{"compound": "PbMgSSe", "space_group": "No. 160", "method": "DFT-LDA", "bulk modulus [GPa]": 66}
{"compound": "Pb3Ge5", "space_group": "No. 8", "method": "GGA-PBE", "remark": "without LO-TO splitting", "highest zone-center phonon [cm-1]": 227}
{"compound": "VSSe", "space_group": "No. 156", "system": "+1.6% biaxial strain in the (0001) plane, other dimensions held", "method": "PBE+D3(BJ)", "magnetic moment [μB/atom]": 0.19}
{"compound": "MnInH3", "space_group": "No. 160", "method": "HSEsol", "largest spin moment on one atom [μB]": 1.182}
{"compound": "BaB2ZrO6", "space_group": "R-3", "system": "-2% biaxial strain in the (0001) plane", "method": "GGA-PBEsol", "energy relative to the unstrained cell [meV/atom]": 6.311, "mean in-plane stress, positive in tension [GPa]": -3.692}
{"compound": "zinc-blende CdSe", "space_group": "F-43m", "system": "at 8 GPa", "method": "GGA-PBE", "volume [Å³/atom]": 26.0, "measured": "CdSe (P63mc) at ambient pressure: volume = 28.05 Å³/atom (diffraction)"}
{"compound": "ZrPCl", "space_group": "No. 156", "system": "-0.8% biaxial strain in the (0001) plane", "method": "PBE+D3(BJ)", "remark": "without LO-TO splitting", "highest zone-center phonon [cm-1]": 362}
{"compound": "InSc3N4", "space_group": "No. 166", "system": "-3% biaxial strain in the (0001) plane, other dimensions held", "method": "GGA-PBEsol", "calculated smallest direct gap [eV]": 1.381}